According to AM05, Pt2CuAl (P4/mmm) has a ΔHf of -0.70 eV atom⁻¹. According to DFT (PBEsol), VGeW (I4mm) has a mean atomic volume of 14.2 A^3/atom. According to DFT (PBEsol), In2GaP2As (Cm) has an isotropic aggregate VP of 4.800 km s⁻¹, a transverse wave speed cT in a polycrystalline solid of 2.663 km s⁻¹ and a Debye temperature from elastic wave velocities of 304.7 K. At the vdW-DF-cx level, ZrTiSi (P4/nmm) shows a computed electronic band gap of 0.00 eV. According to DFT (LDA), V2Ni (C2/m) has a DOS near EF (about ±0.4 eV) of 1.053 states/eV per atom. According to hybrid DFT (HSE06), MgZr2Au3 (P4/mmm) has a mean atomic volume of 18.9 A^3/atom. According to hybrid DFT (HSE06), La2AgCuSi2 (P-6m2) has a mean atomic volume of 22.6 A^3/atom. At the DFT (PBEsol) level, Cs2ZnGeCl6 (Fm-3m) shows a bulk elastic modulus of 36 GPa. According to DFT (PBEsol), BaMgO2 (P4/nmm) (at 16 GPa) has a mean atomic volume of 13.1 A^3/atom. According to DFT (r2SCAN), MoRh3Zn2 (P4/mmm) has a DOS near EF (about ±0.2 eV) of 0.588 states/eV per atom, a directionally averaged bare plasma frequency of 5.937 eV, a basal-plane Drude plasma energy ħω_p of 6.492 eV, a ħω_p,c of 4.632 eV, a bulk resistivity × MFP, directional mean of 8.470 10⁻¹⁶ Ω m² and a resistivity–mean free path product in the basal plane of 7.054 10⁻¹⁶ Ω m². According to CHGNet 0.3.0 (machine-learned potential), Zr5Ru3 (P4/mmm) (-1.5% uniaxial strain along [110]) has a min. optical phonon freq. at Γ (imag. as negative) of 27.28 cm^-1. At the DFT (PBEsol) level, ordered In2.5Ga0.5P2Bi (P3m1) shows a DOS near EF (about ±0.4 eV) of 0.181 states/eV per atom, a modulus of rigidity (Hill average) of 18.93 GPa, a polycrystalline Young's modulus (Hill) of 50.70 GPa, a C11 of 81.06 GPa, a C12 of 38.82 GPa and a C13 of 34.45 GPa. According to PET-OMAD-S (machine-learned potential), MgCdZnTe3 (Cm) (remark: without LO-TO splitting) has a top zone-centre optical mode of 253 cm^-1. According to DFT (PBEsol), MgHf2Ir3 (P4/mmm) has a ΔHf of -0.76 eV atom⁻¹. According to rMS-RPBEl, Mg3Pb4S7 (R-3m) has a computed electronic band gap of 0.18 eV. According to PET-OMAD-S (machine-learned potential), ScRhCuSi (F-43m) has a ΔHf of -0.66 eV atom⁻¹. According to rVV10, SnGeO3 (R3) has an average electron effective mass of 1.11 m_e. According to DFT (LDA), BeCuAgGeTe4 (I-4) has a DOS near EF (about ±0.4 eV) of 0.327 states/eV per atom. According to r2SCAN+D4, La4S2TeSeH4 (C2/m) has an average electron effective mass of 0.41 m_e. According to PET-OMAD-S+D3(BJ) (machine-learned potential), Mg3AlGaSe6 (R3m) (+3% uniaxial strain along [1-100], other dimensions held) (remark: without LO-TO splitting) has a top zone-centre optical mode of 355 cm^-1. According to hybrid DFT (HSE06), ZnSO4 (I-4) has a computed electronic band gap of 6.63 eV. According to PET-MAD-S 1.6 (machine-learned potential), ordered Cd0.4Zn0.6O (Cm) (+2.4% uniaxial strain along [100]) has a min. optical phonon freq. at Γ (imag. as negative) of 60.83 cm^-1. According to AM05, Ba3In4O9 (R-3) has a computed minimum vertical band gap of 1.637 eV. According to DFT (PBEsol), ScZr2Zn6 (P6/mmm) has a mean atomic volume of 16.6 A^3/atom. According to hybrid DFT (HSE06), ordered MoIn0.5Ga0.5O3 (Pm) has a mean atomic volume of 13.2 A^3/atom. At the hybrid DFT (HSE06) level, WPtAu (P4/nmm) shows a bulk elastic modulus of 226 GPa. According to DFT (LDA), V2Cr3 (I4/mmm) (+1% biaxial strain in the (110) plane) has a mean atomic volume of 11.5 A^3/atom. Experiment gives NiP2 (C2/c) a volume of 14.50 Å³/atom (diffraction). According to DFT (r2SCAN), NiP2 (Pnnm) has a mean atomic volume of 13.7 A^3/atom. When SO2 (phase not stated) at ambient pressure is measured, the density is 1.9 g/cm³. At the r2SCAN+D3(BJ) level, SO2 (P212121) (at 4 GPa) shows an a-axis length of 3.883 Å, a unit-cell parameter b of 5.288 Å, a lattice constant c of 8.106 Å, a calculated density of 2.557 g/cc, a mean distance to the closest neighbouring atom of 1.442 Å and a shortest O–X distance (X in the first shell) of 1.439 Å. According to DFT (PBEsol), Cs2B2ZrO6 (R-3m) (remark: doubtful: it relaxed to a cell whose proportions differ from the given one's by over 8%) has an average electron effective mass of 0.99 m_e. According to DFT (PBEsol), ordered In0.75Ga0.125Al0.125P (R3m) has a C13 of 39.83 GPa, a C33 of 135.4 GPa, a C44 of 30.78 GPa, a νH of 0.287, an estimated Vickers hardness (empirical correlation) of 5.287 GPa and an isotropic aggregate VP of 5.126 km s⁻¹. At the DFT (PBEsol) level, K2NaAuF6 (Fm-3m) (remark: doubtful: a missing or small moment may come from starting with too little spin, or none) shows a min. optical phonon freq. at Γ (imag. as negative) of -179.0 cm^-1.